| compound | space group | case | experiment | functional | remark | theoretical band gap [eV] |
|---|---|---|---|---|---|---|
| WSTe | R3m | - | - | r2SCAN+D3(BJ)-ATM | - | 0.60 |
| MgCd2Te3 | P3m1 | (11-20) surface, 7.0 Å film | - | HSE06@PBE | - | 2.40 |
| SnCO4 | I-4 | (100) facet, 4.8 Å film | - | HSE06@PBE | - | 3.70 |
| α-GeSe | Pnma | ultrathin sheet, 3 layers | GeSe (Pnma): band gap 1.26 eV (nanostructure, 4 layers, diffuse reflectance) | RPBE | - | 0.96 |
| CuPt-ordered InGaSb2 | R3m | (11-20) surface, 8.9 Å film | bulk Ga0.5In0.5Sb (alloy, F-43m): band gap 0.34 eV | DFT-PBEsol | - | 0.62 |
| greenockite (CdS) | - | (11-20) facet, 10.5 Å film | bulk CdS (wurtzite, P63mc): band gap 2.42 eV (at Γ) | DFT (LDA) | - | 1.87 |
| AgO4I | I-42m | - | AgO4I (I41/a): optical gap 1.69 eV (powder, direct, UV-vis diffuse reflectance) | RPBE | - | 0.17 |
| ε-InSe | P-6m2 | - | band gap 1.31 eV (4 K, near-band-edge photoluminescence peak) | HSEsol | - | 0.96 |
| Fe2Ni | Immm | - | - | DFT-PBE | - | 0.00 |
| wurtzite CdO | P63mc | - | CdO (Fm-3m): optical gap 2.3 eV (undoped) | hybrid DFT (HSE06) | - | 1.12 |
| monoclinic HfO2 | P21/c | (010) surface, 7.7 Å film | bulk HfO2 (monoclinic, P21/c): band gap 5.8 eV | HSE06@PBE | - | 3.35 |
| ZrSiO4 | I-4m2 | (100) surface, 5.6 Å film | bulk ZrSiO4 (phase not stated): band gap 6.5 eV | HSE06@PBE | - | 5.04 |
| CsRbPdCl6 | F-43m | - | - | GW (G₀W₀@PBEsol) | - | 3.50 |
| Rb2FCl | Pma2 | - | - | HSE06@PBE | - | 6.21 |
| zinc-blende GaSb | - | - | band gap 0.81 eV (zincblende, 4 K) | DFT-PBE | doubtful: so small a gap may close between the k-points | 0.10 |
| CsCl-type CaHg | - | - | band gap 0 eV (B2 (CsCl type), a metal, no gap) | DFT (r2SCAN) | - | 0.00 |